Au<sub>5</sub>SiSb [P4/mmm, No. 123], neutral Sb vacancy (V<sub>Sb</sub>), 28-atom cell
functional: HSE06
density of electronic states g(E) within roughly 0.4 eV on either side of the Fermi level: 0.269 states/eV per atom

ZrPtGe (11-20) [P6<sub>3</sub>mc, No. 186], 8.6 Å film
functional: LDA
remark: doubtful: it includes the strain energy of another functional's geometry
γ<sub>surf</sub>: 2.14 J m⁻²

Rh2Cu5 [P-1], Au substituting for Cu (next to 8 Cu and 4 Rh), 1 in 20
functional: HSE06
substitution energy: 0.11 eV

Ti4InBiN2 [P-6m2], neutral N vacancy, 32-atom cell, from the pure elements
functional: PET-OMAD-S (machine-learned potential)
formation enthalpy: 4.53 eV

In<sub>3</sub>AlN<sub>2</sub>As<sub>2</sub> [Pm, No. 6], neutral As-on-In antisite defect (As<sub>In</sub>) (site 2 of 6), 32-atom cell, from the pure elements
functional: r2SCAN+SOC
remark: doubtful: it includes the strain energy of another functional's geometry
formation enthalpy: 1.02 eV

Ga<sub>8</sub>Se<sub>3</sub>S<sub>5</sub> [P1, No. 1], neutral S vacancy (V<sub>S</sub>) (site 2 of 5), 32-atom cell
functional: GW (G₀W₀@r2SCAN)
computed max. energy gap near E<sub>F</sub>: 1.156 eV
computed occupied-unoccupied gap: 1.156 eV

Li<sub>2</sub>CdSiS<sub>3</sub>Te [Cm, No. 8]
functional: PBEsol
computed bandgap: 1.62 eV

NaScAsPO<sub>7</sub> [P1, No. 1]
functional: BEEF-vdW
remark: doubtful: it includes the strain energy of another functional's geometry
enthalpy of formation: -2.30 eV/atom

MgLaRhSi<sub>2</sub> [F222, No. 22]
functional: PBEsol
remark: doubtful: it relaxed to a cell whose proportions differ from the given one's by over 8%
K<sub>0</sub>: 112 GPa

Pb<sub>2</sub>SeS [P4/mmm, No. 123], under +0.75% of biaxial strain in the (001) plane
functional: SCAN
computed max. energy gap near E<sub>F</sub>: 0.446 eV
computed occupied-unoccupied gap: 0.446 eV
measured: unstrained PbS0.5Se0.5 (alloy, Fm-3m): band gap = 0.33 eV (300 K)

FeCo<sub>2</sub>Pt<sub>3</sub> [Cm, No. 8]
functional: EAM (force field)
remark: doubtful
cell volume per atom: 13.0 Å³ per atom

KCrSeTe [R3m, No. 160]
functional: PBEsol
hole effective mass (harmonic mean over directions): 0.281 m₀
isotropic shear modulus μ (Hill approximation): 24.62 GPa
VRH-averaged elastic modulus E: 61.88 GPa
elastic modulus C<sub>11</sub>: 84.65 GPa
elastic modulus C<sub>12</sub>: 22.90 GPa
elastic modulus C<sub>13</sub>: 25.09 GPa

V<sub>2</sub>MnBr<sub>6</sub> [C2/m, No. 12], two-dimensional (2D) nanosheet, 1 layer
functional: LDA
remark: not the ground state
maximum local spin moment: 4.593 Bohr magnetons

PbSnSe2 [R-3m], (11-20) surface, 4.3 Å film
functional: r2SCAN
computed bandgap: 1.52 eV

Zr2TiMoC4 [R3m], neutral C interstitial, 32-atom cell
functional: PBEsol
density of electronic states g(E) within roughly 0.4 eV on either side of the Fermi level: 0.264 states/eV per atom

Sc<sub>2</sub>ZrNiAu<sub>2</sub>Al<sub>3</sub> [Amm2, No. 38]
functional: r2SCAN+rVV10
density of electronic states g(E) within roughly 0.2 eV on either side of the Fermi level: 0.384 states/eV per atom

ScBiS3 [P21/m]
functional: r2SCAN
computed bandgap: 1.42 eV

Pd2CuAl3 [P-3m1]
functional: r2SCAN
cell volume per atom: 13.8 Å³ per atom

Sn4PtSe10 [P-3m1], neutral Se interstitial, 45-atom cell
functional: rVV10
remark: doubtful: the cells may differ in a second way, such as a distortion that only some of them made, so their differences needn't come from the stated change
density of electronic states g(E) within roughly 0.4 eV on either side of the Fermi level: 0.255 states/eV per atom

RuCo2NiAl4 [C2]
functional: r2SCAN
remark: doubtful
maximum local spin moment: 0.836 Bohr magnetons

HCoOCl (11-20) [P6<sub>3</sub>mc, No. 186], 4.9 Å film
functional: r2SCAN+rVV10
maximum local spin moment: 2.540 Bohr magnetons

RbGaCr<sub>2</sub>O<sub>8</sub> [C2/m, No. 12], Nb atom occupying a Cr lattice site (Nb<sub>Cr</sub>), 1 in 6
functional: DSH
computed occupied-unoccupied gap: 4.795 eV
cell spin magnetic moment: 1 Bohr magnetons
maximum local spin moment: 0.855 Bohr magnetons

LaScZnIn [P4<sub>2</sub>/mmc, No. 131]
functional: HISS
elastic modulus C<sub>33</sub>: 70.88 GPa
elastic modulus C<sub>44</sub>: 43.42 GPa
max. Γ phonon freq. (computed cell): 186.4 cm⁻¹
VRH Poisson's ratio: 0.297
polycrystalline longitudinal elastic wave velocity v<sub>l</sub>: 4.013 km/s
polycrystalline transverse sound velocity: 2.156 km/s

BaAgSn (001) [P2<sub>1</sub>3, No. 198], 14.5 Å film
functional: PBEsol
mean NN distance: 2.893 Å
film thickness (nucleus to nucleus): 12.56 Å
minimum atomic pair distance r<sub>min</sub>: 2.627 Å

Zr<sub>4</sub>Cu<sub>3</sub>AuIn<sub>4</sub> [P-43m, No. 215]
functional: r2SCAN
crystallographic density D<sub>x</sub>: 8.132 g cm⁻³
mean NN distance: 2.705 Å
length of lattice vector a: 6.278 Å
avg. distance from Au to its 8 NNs: 2.774 Å
avg. distance from Cu to its 8 NNs: 2.700 Å

Sr<sub>4</sub>GaSi<sub>3</sub> [Pmm2, No. 25], Al atom occupying a Ga lattice site (Al<sub>Ga</sub>), 1 in 4
functional: PET-OMat-S (machine-learned potential)
substitution energy: 0.38 eV

RbHS [Cmcm]
functional: HSE06
computed min. direct gap: 4.146 eV

Sc3Ir2Sn [P4/mmm], (101) surface, 9.0 Å film
functional: HSE06
density of electronic states g(E) within roughly 0.2 eV on either side of the Fermi level: 0.328 states/eV per atom

Pd<sub>4</sub>CuAgSn<sub>8</sub> [C2/m, No. 12]
functional: PET-OMAD-S (machine-learned potential)
K<sub>0</sub>: 88 GPa

Rh<sub>5</sub>Cu [P4/mmm, No. 123]
functional: MS-PBEl
density of electronic states g(E) within roughly 0.2 eV on either side of the Fermi level: 1.247 states/eV per atom

ZrTi<sub>2</sub>Re<sub>8</sub>Al [P3m1, No. 156]
functional: OFR2
remark: doubtful: it includes the strain energy of another functional's geometry
energy of mixing ΔE<sub>mix</sub> (reference states: Ti<sub>3</sub>Re<sub>8</sub>Al and Zr<sub>3</sub>Re<sub>8</sub>Al, both in space group P3m1): -3.509 meV atom⁻¹

NiAu<sub>8</sub> (001) [I4/mmm, No. 139], 8.0 Å film
functional: LDA (VWN)
remark: doubtful: it includes the strain energy of another functional's geometry
γ<sub>surf</sub>: 1.51 J m⁻²